Calculated properties

- D023 zirconium trialuminide (space group I4/mmm), under biaxial strain of +3% in the (001) plane: EAM (force field) energy relative to the unstrained cell 0.818 meV/atom, mean in-plane stress, positive in tension 0.090 GPa
- Al6N5P (space group Cm), under biaxial strain of -1% in the (001) plane: DFT (PBE) (remark: doubtful) hole mass (harmonic mean over directions) 0.398 m_e
- ZrMo2O8, sheet: HSEsol ionization energy 10.02 eV
- PbO (space group Fm-3m): WC calculated band gap 0.00 eV; vs measured: PbO (litharge (α, tetragonal), P4/nmm): band gap = 1.9 eV
- wurtzite indium(III) phosphide (space group P63mc), +4.5% uniaxial deformation along [0001]: DFT (PBEsol) lowest optical phonon at the zone centre (negative if imaginary) 54.82 cm⁻¹
- Mg3ZnO4 (space group Pm-3m), under biaxial strain of +2% in the (001) plane: HSE06@PBE calculated band gap 3.74 eV
- wurtzite-derived zinc silicon nitride, under biaxial strain of +0.5% in the (001) plane: PBE0@PBE calculated smallest direct gap 5.868 eV
- GeSi5N8 (space group Pm), under biaxial strain of +2% in the (001) plane: DFT (PBEsol) longest distance from Ge to its first shell of neighbours 1.848 Å, strain normal to the (001) plane -1.506 %
- MgZnO2 (space group P3m1), -2.4% uniaxial deformation along [11-20]: GW (G₀W₀@PBE) calculated band gap 3.22 eV; vs measured: MgZnO2 (alloy, P63mc): band gap = 4.5 eV (film)
- EuPbTe2 (space group R-3m): DFT (PBE) magnetic moment 1.75 μB per atom
- Ga2Al2N2AsP (space group P2): MACE-MPA-0 (machine-learned potential) (remark: doubtful: it relaxed to a cell whose proportions differ from the given one's by over 8%) volume 15.8 Å³ per atom
- Ge3SnO8 (space group P2/m): hybrid DFT (HSE06) calculated band gap 3.12 eV
- LaCu2 (space group P6/mmm): DFT (PBEsol) volume 19.8 Å³ per atom; vs measured: volume = 20.81 Å³/atom (diffraction)
- SiSSe (space group P3m1): MACE-MPA-0+D3(BJ) (machine-learned potential) formation energy -0.51 eV per atom
- Ca2YInSe5 (space group Cmc21): MACE-MPA-0 (machine-learned potential) shear modulus (Hill average) 17.59 GPa, Young's modulus (Hill average) 45.47 GPa, Poisson's ratio (Hill average) 0.292, longitudinal speed of sound in a polycrystal 3.568 km/s, transverse speed of sound in a polycrystal 1.934 km/s, elastic Debye temperature 215.2 K
- MnFeGe2 (space group P6/mmm), under biaxial strain of +0.5% in the (0001) plane: DFT (PBE) magnetic moment 0.73 μB per atom